{"compound": "Ca6Zn5Ga", "space_group": "Cmmm", "system": "(010) surface, 7.6 Å film", "method": "DFT-r2SCAN", "calculated band gap [eV]": 0.0}
{"compound": "Mg3 Sc3 Y1", "space_group": "P6₃/m", "method": "HSE03", "calculated band gap [eV]": 0.0}
{"compound": "Ag2 Al2 S1 Se3", "space_group": "C2", "method": "SCAN", "calculated band gap [eV]": 1.9}
{"compound": "Hf2 N6 Y1 Zr3 (100)", "space_group": "C2/m", "system": "thickness t = 13.7 Å", "method": "DFT-HSE06", "calculated band gap [eV]": 0.0}
{"compound": "Nb4CoRh3", "space_group": "Fmm2", "method": "HSE12s+SOC", "calculated band gap [eV]": 0.0}
{"compound": "Li₃PS₄ (lithium thiophosphate)", "space_group": "I-42m", "method": "DSH", "calculated band gap [eV]": 4.9}
{"compound": "Cu1 Pt2 Zn1 (11-20)", "space_group": "R-3m", "system": "thickness t = 8.3 Å", "method": "DFT-HSE06", "calculated band gap [eV]": 0.0}
{"compound": "Au1 P4 Sn5", "space_group": "I4/mmm", "method": "HISS", "calculated band gap [eV]": 0.0}
{"compound": "C1 Ge9", "space_group": "Imm2", "method": "r2SCAN+D3(BJ)", "calculated band gap [eV]": 0.0}
{"compound": "B1 Pd2", "space_group": "Pnnm", "method": "DFT-HSE06", "calculated band gap [eV]": 0.0}
{"compound": "Fe3 Ni2 Pd3", "space_group": "Cmmm", "method": "LAK", "calculated band gap [eV]": 0.0}
{"compound": "BaY3Ru", "system": "(001) film, about 13 Å thick (on the ordered crystal's own axes), with Ca for the outermost Ba", "method": "DFT-HSE06", "calculated band gap [eV]": 0.0}
{"compound": "Ag1 Cu1 La1 (001)", "space_group": "C2/m", "system": "thickness t = 11.5 Å", "method": "WC", "calculated band gap [eV]": 0.0}
{"compound": "Ag2 Ca1 In1 (110)", "space_group": "Fm-3m", "system": "thickness t = 4.9 Å", "method": "DFT-HSE06", "calculated band gap [eV]": 0.0}
{"compound": "Ag1 Au3 In5 (100)", "space_group": "I-4m2", "system": "thickness t = 4.6 Å", "method": "DFT-PBEsol", "calculated band gap [eV]": 0.0}
{"compound": "Ti2Fe", "space_group": "I4/mmm", "system": "(110) surface, 6.3 Å film", "method": "HSE12", "calculated band gap [eV]": 0.0}
{"compound": "Hf2 N4 Sc3", "space_group": "C2/m", "method": "HISS", "calculated band gap [eV]": 0.0}
{"compound": "K1 Lu1 O2 (11-20)", "space_group": "R-3m", "system": "thickness t = 5.0 Å", "method": "r2SCAN+D3(BJ)-ATM", "calculated band gap [eV]": 2.0}
{"compound": "Bi₂Te₃ (bismuth telluride)", "space_group": "R3m", "experiment": "Bi2Te3 (R-3m): band gap = 0.15 eV (300 K)", "method": "GW (G0W0@r2SCAN)", "calculated band gap [eV]": 0.7}
{"compound": "Ni2 Sn3 (0001)", "space_group": "P6₃/mmc", "system": "thickness t = 6.2 Å", "method": "DFT-HSE06", "calculated band gap [eV]": 0.0}
{"compound": "Cl2 Ge1 Y2", "space_group": "R-3m", "system": "sheet, 3-layer slab", "method": "HSE06+D3", "calculated band gap [eV]": 0.6}
{"compound": "C1 Ge6 Si1 (11-20)", "space_group": "R3m", "system": "thickness t = 7.6 Å", "method": "DFT-r2SCAN", "calculated band gap [eV]": 0.2}
{"compound": "scheelite-type ScVO4", "space_group": "I41/a", "system": "(001) surface, 10.6 Å film", "experiment": "bulk ScVO4 (I41/amd): optical gap = 3.49 eV (77 K, lowest band of the luminescence excitation spectrum)", "method": "HISS", "calculated band gap [eV]": 4.9}
{"compound": "I4 Li1 Mn1 Na1", "space_group": "I-4", "method": "DFT-PBEsol", "calculated band gap [eV]": 2.0}
{"compound": "BaLa2Co", "space_group": "P-3m1", "system": "(10-10) surface, 10.5 Å film", "method": "DFT-r2SCAN", "calculated band gap [eV]": 0.0}
{"compound": "Ca2VO4", "system": "(010) film, about 14 Å thick (on the ordered crystal's own axes)", "method": "DFT-HSE06", "calculated band gap [eV]": 3.2}
{"compound": "Ge1 Si1", "space_group": "Pmma", "experiment": "Si0.5Ge0.5 (alloy, amorphous): optical gap = 1.45 eV (film, hydrogenated a-Si,Ge:H, about 50 at.% Ge, glow discharge, Tauc plot)", "method": "HSEsol+SOC", "calculated band gap [eV]": 0.9}
{"compound": "Al3 Co1 Ru2", "space_group": "P-3m1", "method": "DFT-HSE06", "calculated band gap [eV]": 0.0}
{"compound": "Sc4ZrNi5", "space_group": "P4/mmm", "system": "(101) surface, 12.2 Å film", "method": "HSE12s", "calculated band gap [eV]": 0.0}
{"compound": "Bi1 Mg3 Y4 (11-20)", "space_group": "R-3m", "system": "thickness t = 13.3 Å", "method": "DFT-HSE06", "calculated band gap [eV]": 0.0}
{"compound": "Mo2 Nb1 W3 (110)", "space_group": "Imma", "system": "thickness t = 4.0 Å", "method": "DFT-r2SCAN", "calculated band gap [eV]": 0.0}
{"compound": "Ag1 O6 V2 (100)", "space_group": "P-1", "system": "thickness t = 3.5 Å", "method": "HISS", "calculated band gap [eV]": 2.3}